Simulation summary

[PBEsol] TiTaW2Mo4 [P4/mmm], (001) in-plane biaxial strain of +1.5%: V/N = 15.9 Å³/atom
[SevenNet-0 (machine-learned potential)] K6TaNbSe16 [C2], +2% biaxial strain in the (001) plane: elastic strain energy = 0.216 meV/atom, avg. in-plane stress (+ = tension) = 0.083 GPa
[MACE-MPA-0 (machine-learned potential)] TiWCo4 [F-43m], (111) in-plane biaxial strain of +0.75%: elastic strain energy = 1.435 meV/atom, avg. in-plane stress (+ = tension) = 2.477 GPa
[r²SCAN+D3(BJ)] cubic LaAlO3 [Pm-3m], +3% axial strain in the [110] direction: electron effective mass = 0.54 m₀
[mBJ] GeSi2N4 [Cc], (001) in-plane biaxial strain of -2.25% (remark: doubtful): hole conductivity effective mass (directional harmonic mean) = 1.422 m₀
[PBEsol] MgScAlO4 [R3m]: V/N = 11.3 Å³/atom
[PBEsol] ordered In0.5Sc0.5N [P3m1], +2% axial strain in the [1-100] direction: V/N = 14.8 Å³/atom
[rev-vdW-DF2] hexagonal BN, -0.8% axial strain in the [11-20] direction (remark: doubtful: the cell may not be fully relaxed): lowest Γ-point phonon frequency excluding acoustic modes (imaginary reported as negative) = 34.66 cm^-1
[MACE-MPA-0 (machine-learned potential)] ZrVAs2Cl2, two-dimensional (2D) nanosheet: heat of formation = -0.83 eV atom⁻¹
[MACE-MPA-0 (machine-learned potential)] h-MgO [P63/mmc]: V/N = 11.2 Å³/atom [lab value: MgO (Fm-3m): volume 9.34 Å³/atom (diffraction)]
[LAK] TiCd2 [P6_3/mmc]: net spin moment = 0.52 Bohr magnetons per atom
[SCAN] Na2TlAlCl6 [P4/mmm]: DOS near EF (about ±0.2 eV) = 0.052 states/eV per atom
[PET-OMat-S (machine-learned potential)] TaTiSi2 [R-3m]: heat of formation = -0.28 eV atom⁻¹
[PET-OMat-S (machine-learned potential)] InGaAlSb3 [Imm2], -1% biaxial strain in the (100) plane: V/N = 31.7 Å³/atom
[SevenNet-0 (machine-learned potential)] wurtzite InP [P63mc]: B0 = 57 GPa [lab value: InP (F-43m): bulk modulus 71 GPa (from measured elastic constants)]
[RPBE] Al3PAs2 [I-4m2]: ε(0) = 11.1
[vdW-DF-C09] Zr2SSe2Te [Cm]: V/N = 25.2 Å³/atom
[PW91] B1 FeO, (001) in-plane biaxial strain of +1%, no out-of-plane cell relaxation: net spin moment = 2.00 Bohr magnetons per atom
[LDA (VWN)] Fe2MnPt3Ni2 [Cmmm]: DOS near EF (about ±0.2 eV) = 1.042 states/eV per atom, spin polarization near the Fermi level = -17.92 %, largest local magnetic moment (spin contribution) = 2.986 μB
[WC] Ti3VO8 [C2/m] (remark: doubtful): DOS near EF (about ±0.4 eV) = 0.277 states/eV per atom, spin polarization near the Fermi level = 89.06 %
[SevenNet-0 (machine-learned potential)] KBa4Sb3O [I4/mcm]: heat of formation = -1.34 eV atom⁻¹
[PBE] Cd [Fm-3m]: crystallographic density Dx = 8.258 g/cm³ [lab value: Cd (γ): density 8650 kg/m³]
[rVV10] SnGeO2 [P4/nmm], +1.5% biaxial strain in the (001) plane, other dimensions held: calculated Eg = 1.24 eV
[GW (G0W0@PBE)] InF3 [Pm-3m], (110) in-plane biaxial strain of -2%: calculated smallest valence-to-conduction band gap at the same k-point = 7.771 eV [lab value: unstrained InF3 (R-3c): band gap 8.2 eV]